Calculated properties

Within r²SCAN+rVV10, HgS (R3m) is found to have a calculated bandgap energy of 0.00 eV. Measurements on HgS (P3221) find a band gap of 2.0 eV.
Within PBEsol, Pt4Hf2Mg2SbAs3 (C2) (-2.4% equibiaxial strain in (001)) is found to have a total energy per atom referenced to zero strain of 14.51 meV atom⁻¹ and an avg. in-plane stress (+ = tension) of -5.191 GPa.